According to SevenNet-0 (machine-learned potential), bcc molybdenum has a bulk modulus K of 252 GPa. In the lab, it shows a bulk modulus of 272.5 GPa (298 K, isothermal).
At the PBEsol level, monoclinic NiPtGe (space group Pm, monoclinic) (uniaxially strained by +1% along [001]) shows an atomic volume of 13.6 Å^3/atom.
According to PBEsol, tetragonal SnHfLaKO6 (space group P4mm, tetragonal) has a lattice parameter a of 4.064 Å, a unit-cell parameter c of 8.164 Å, a theoretical density of 7.034 g cm⁻³, a mean nearest-neighbour (NN) spacing of 2.188 Å, a shortest O nearest-neighbour distance of 2.014 Å and a maximum first-shell bond length around oxygen of 2.077 Å.
At the PBEsol level, monoclinic Sn2Ni2CuAg3 (space group Pm, monoclinic) (uniaxially strained by +1% along [001]) shows an energy relative to the unstrained structure of 0.467 meV/atom and a stress along the uniaxial loading direction (positive for tension) of 1.006 GPa.
According to PBE, hexagonal AgLaO2 (space group P63/mmc, hexagonal) (remark: without LO-TO splitting) has a highest optical phonon frequency at Γ of 595 cm⁻¹.
According to optB88-vdW, rock-salt potassium chloride (space group Fm-3m, cubic) has an atomic volume of 30.9 Å^3/atom. As measured, it has a volume of 31.08 Å³/atom (298 K, diffraction).
According to PBEsol, NiCoIrAl3 (space group P4mm) has a formation energy per atom of -0.74 eV/atom.
At the PW91 level, trigonal MnLi2N2 (space group P-3m1, trigonal) shows an atomic volume of 8.7 Å^3/atom.
According to LAK, trigonal Sn6GaAlZr10 (space group P-31m, trigonal) has a calculated bandgap energy of 0.00 eV.
At the PBEsol level, orthorhombic Hg3Mg2O5 (space group Imm2, orthorhombic) shows a theoretical density of 8.074 g cm⁻³, a mean nearest-neighbour (NN) spacing of 2.050 Å, a lattice parameter a of 3.420 Å, a b-axis length of 17.61 Å, a unit-cell parameter c of 4.987 Å and an average nearest-neighbor distance at the 4-coordinate O site of 2.149 Å.
According to PBEsol, orthorhombic ZnMg3O4 (space group Pmm2, orthorhombic) (+1.5% isotropic strain within the (010) plane) has a static dielectric constant κ of 8.4.
According to HSE06@PBE, cubic rubidium bromide (RbBr) (space group Pm-3m, cubic) ([001]–[110] shear strain: +2.25%) has a calculated minimum direct band gap of 5.822 eV. In experiments on unstrained RbBr (rocksalt, Fm-3m), the band gap is 7.4 eV.
According to HSE06, a sheet of Sb4S3Se3 (strained +1% along both in-plane axes) (remark: doubtful) has an E_vac − E_CBM of 4.52 eV.
At the SCAN level, cubic Mg2Pt (space group Fm-3m, cubic) shows an atomic volume of 19.8 Å^3/atom.
According to PET-OMat-S (machine-learned potential), cubic magnesium plumbide (Mg2Pb) (space group Fm-3m, cubic) (remark: without LO-TO splitting) has a highest optical phonon frequency at Γ of 194 cm⁻¹.
According to PBE, K2PdH4 (space group I4/mmm) has an atomic volume of 18.9 Å^3/atom.
At the r2SCAN+rVV10 level, tetragonal MnCa3O4 (space group P4/mmm, tetragonal) (remark: not the ground state) shows an atomic volume of 12.9 Å^3/atom.
According to PBEsol, orthorhombic InAlSc2N4 (space group Imma, orthorhombic) (Imma atomic arrangement with 62% mixed pairs) has a theoretical density of 5.469 g cm⁻³, a mean nearest-neighbour (NN) spacing of 2.167 Å, a lattice parameter a of 6.309 Å, a b-axis length of 8.813 Å and a unit-cell parameter c of 6.285 Å.
According to PBE, monoclinic PtZrHfP (space group P21/m, monoclinic) has a formation energy per atom of -1.14 eV/atom.
At the PBE level, orthorhombic TiWO4 (space group Cmmm, orthorhombic) ([100]–[010] shear strain: +3.6%) shows a mean nearest-neighbour (NN) spacing of 1.992 Å, a shortest O nearest-neighbour distance of 1.970 Å and a maximum first-shell bond length around oxygen of 2.030 Å.
At the PBE level, orthorhombic sodium ferrate (Na2FeO4) (space group Cmcm, orthorhombic) (-1.6% isotropic strain within the (001) plane) shows a net spin moment of 0.29 μB/atom.
According to PBEsol, cubic V3O4 (space group Fd-3m, cubic) (-1.2% isotropic strain within the (001) plane) has a DOS within ~0.4 eV of E_F of 0.839 states/eV per atom, a DOS spin polarization near E_F of 59.81 %, a largest local magnetic moment (spin contribution) of 2.028 μB, an energy relative to the unstrained structure of 5.270 meV/atom and an average in-plane stress (σ_xx + σ_yy)/2 (tensile > 0) of -2.510 GPa.
At the GW (G0W0 from PBE) level, cubic Al3GaN4 (space group P-43m, cubic) shows a calculated bandgap energy of 4.72 eV. Experimentally, Al3GaN4 (alloy, P63mc) has a band gap of 5.2 eV (film, doped, 295 K, photoluminescence).
According to PBE, Cu2GaAlO4 (space group P2/m) has a lattice parameter a of 5.124 Å, a b-axis length of 2.949 Å, a unit-cell parameter c of 5.990 Å, a theoretical density of 5.507 g cm⁻³, a mean nearest-neighbour (NN) spacing of 1.900 Å and a β (conventional cell) of 106.5 °.